Computed values

Q: What does r²SCAN give for KCuO2 (Cmcm)?
A: The mean atomic volume is 17.3 Å^3/atom.
As measured, it has a volume of 17.33 Å³/atom (diffraction).

Q: What does r²SCAN give for La2MgTiO6 (P21/c)?
A: The mean atomic volume is 12.2 Å^3/atom.
When it is measured, the volume is 12.10 Å³/atom (diffraction).

Q: What does HSE06 give for B20 RuGe?
A: The mean atomic volume is 14.1 Å^3/atom.

Q: What does r²SCAN give for tetragonal ZrZnGa2 (P4/mmm)?
A: The mean atomic volume is 16.5 Å^3/atom.

Q: What does r²SCAN give for beta-trilithium tantalate?
A: The mean atomic volume is 9.3 Å^3/atom.
As measured, it has a volume of 9.39 Å³/atom (diffraction).

Q: What does r2SCAN+U give for tetragonal CaV4O9 (P4/n)?
A: The mean atomic volume is 12.3 Å^3/atom.
Experimentally, it has a volume of 12.42 Å³/atom (diffraction).

Q: What does r2SCAN+rVV10 give for orthorhombic KCu2Cl3 (Immm)?
A: The mean atomic volume is 21.3 Å^3/atom.

Q: What does r²SCAN give for Mg3Ga2Se6 (R3)?
A: The mean atomic volume is 26.5 Å^3/atom.